LAK gives neutral interstitial carbon in iridium (27-atom cell) (remark: doubtful: the average over energy may be far from the value at the Fermi level itself, and can even change the other way) a density of states within about 0.4 eV of the Fermi level of 0.837 states/eV per atom.
DFT (PBEsol) predicts that beta-YPS [C2/m, No. 12] has a static dielectric constant of 9.1.
DFT (PBEsol) predicts that caesium aluminium molybdate [P-3m1, No. 164] has a lattice constant a of 5.580 Å and a lattice constant c of 7.974 Å. Experiment gives CsAlMo2O8 (P-3m1) a = 5.551, c = 8.037 Å (diffraction).
DFT (PBEsol) gives the (11-20) face of WC-type vanadium(III) nitride (8.2 Å film) a density of states within about 0.2 eV of the Fermi level of 0.646 states/eV per atom.
r2SCAN meta-GGA predicts that the (001) face of CrB-type niobium monoboride (7.9 Å film) (remark: doubtful) has a density of states within about 0.2 eV of the Fermi level of 0.259 states/eV per atom.
DFT (PBEsol) predicts that a neutral In vacancy (site 4 of 4) in In4GaP2As3 [Cm] (30-atom cell) (remark: doubtful: the moment doesn't fit the electron count, so bands are partly filled on this k-mesh) has a net spin moment of the cell of 0.555 μB and a largest spin moment on one atom of 0.077 μB.
DFT (PBEsol) predicts that selenium substituting for phosphorus (next to 6 Ba and 3 Li) in BaLiP [P-62m, No. 189] (16.7% Se) has a computed widest gap near the Fermi level of 0.609 eV and a computed gap between filled and empty levels of 0.000 eV.
WC gives the (110) face of NiFeBeSi [F-43m, No. 216] (9.5 Å film) (remark: doubtful) a density of states within about 0.2 eV of the Fermi level of 0.591 states/eV per atom.
PET-OMat-S (machine-learned potential) gives antimony substituting for tin in ordered Sn0.125Si0.875 [R3, No. 146] (1 in 4) a substitution energy of 0.13 eV.
r2SCAN meta-GGA predicts that phosphorus substituting for boron in hexagonal vanadium diboride (1 in 16) has a lattice constant a of 3.029 Å, a lattice constant c of 3.053 Å, a mean distance from the doped site to its 3 nearest neighbours of 1.861 Å and a change in volume per atom of 4.099 %.
DFT (PBEsol) predicts that NbTaC [P3m1, No. 156] has a lattice constant a of 3.101 Å and a lattice constant c of 4.932 Å.
DFT (PBE) gives a film, in (001) orientation, of lithium iodide (about 15 Å thick, with Cu for the outermost Li) a computed band gap of 0.43 eV.
DFT (PBE) predicts that the (11-20) face of delafossite silver aluminium oxide [R-3m, No. 166] (7.3 Å film) has a mean distance to the nearest neighbour of 1.912 Å, a distance between the film's outermost nuclei of 6.076 Å and a shortest distance between two atoms of 1.786 Å.
DFT (PBEsol) predicts that the (110) surface of Heusler Co2MnGa [Fm-3m] (4.0 Å film) has a density of states within about 0.2 eV of the Fermi level of 1.266 states/eV per atom, a spin polarisation near the Fermi level of -26.36 % and a largest spin moment on one atom of 3.062 μB.
r2SCAN meta-GGA predicts that tin substituting for arsenic in chalcopyrite cadmium germanium diarsenide [I-42d, No. 122] (1 in 16) has a computed gap between filled and empty levels of 0.000 eV.
DFT (PBEsol) predicts that the (10-10) face of ordered Sn0.25Si0.25Ge0.5 [P63mc, No. 186] (3.6 Å film, hydrogen-capped) has a distance between the film's outermost nuclei other than H of 2.333 Å and a shortest distance between two atoms other than H of 2.403 Å.